First-principles data

Formula, Space group, Case, Method, Volume per atom [Å3/atom], experiment
MgSnO2, P4/nmm, -, rev-vdW-DF2, 17, -
pyrochlore lutetium stannate, -, -, PBEsol, 12, -
zinc-blende Sn0.5Ge0.5, -, pressure: 6 GPa, GFN1-xTB (tight binding), 26, -
spinel zinc indate, Fd-3m, uniaxially strained by +1% along [111], CHGNet 0.3.0 (machine-learned potential), 13, -
ordered RuGe0.5Si0.5, P2_1, pressure: 1.5 GPa, PET-OMAD-S (machine-learned potential), 13, -
ordered Hf1.5Zr1.5Al3C5, P-3m1, -, PBEsol, 12, -
ordered PbS0.8Se0.2, I4/mmm, pressure: 6 GPa, LDA, 24, -
Ca2PH, P-6m2, pressure: 6 GPa, optB88-vdW, 23, -
ordered W0.5Mo0.5S1.75Se0.25, Cm, -, MACE-MPA-0+D3(BJ) (machine-learned potential), 18, -
Ge2SiC, P-6m2, at 2 GPa, rev-vdW-DF2, 16, -
Al3BN4, Cmc2_1, -, LDA, 9, -
BiTe (bismuth monotelluride), F-43m, -, GFN1-xTB (tight binding), 46, BiTe (P-3m1): volume 33.89 Å³/atom (diffraction)
Zr3SiO8, P-43m, uniaxially strained by +3.6% along [110], r2SCAN, 11, -
ordered InP0.5Sb0.5, R3m, uniaxially strained by -0.75% along [0001], CHGNet 0.3.0 (machine-learned potential), 31, -
spinel cadmium aluminate, Fd-3m, -, PBE, 11, -
Ba2HfTe4, I4/mmm, +1.6% biaxial strain in the (001) plane, PET-OMat-S (machine-learned potential), 40, -